First-principles data

We ran LDA on AlGaN<sub>2</sub> in P3m1, #156 (remark: doubtful: it includes the strain energy of another functional's geometry) and found that its relative energy E<sub>rel</sub> (reference: P-3m1 ordering) is 3.208 meV atom⁻¹.
We ran HSE06 on CsKNb<sub>2</sub>O<sub>6</sub> in Amm2, #38 and found that its calculated E<sub>gap</sub> is 4.4 eV.
We ran GFN1-xTB (tight binding) on Nb<sub>2</sub>MoWS<sub>6</sub>Se<sub>2</sub> in P1, #1 (-2% isotropic strain within the (001) plane) and found that its electronic density of states near the Fermi level (within about 0.4 eV) is 0.560 states/eV per atom, its ΔE vs. the undeformed cell is 4.180 meV atom⁻¹ and its direction-averaged in-plane stress σ<sub>ip</sub> (positive for tension) is -2.673 GPa.
We ran PBEsol on Ca2USb2O10 in C2/m (remark: doubtful) and found that its conduction-band effective mass is 6.49 m₀.
We ran r2SCAN+D3(BJ) on C7H5P in Pc (remark: doubtful) and found that its directionally averaged hole effective mass (harmonic mean) is 2.637 m₀.
We ran r2SCAN on Zr4NbCN4 in R3m (+2.4% biaxial strain in the (0001) plane) and found that its strain perpendicular to the (0001) plane is -1.688 %.
We ran r2SCAN on LiZn2ScO4 in Aem2 and found that its enthalpy of formation is -2.4 eV atom⁻¹.
When Mn2O3 in R-3 (-2% biaxial strain in the (0001) plane) is calculated with r2SCAN, the volume is 10 Å³/atom. As measured, unstrained Mn2O3 (R-3) has a volume of 9.87 Å³/atom (diffraction).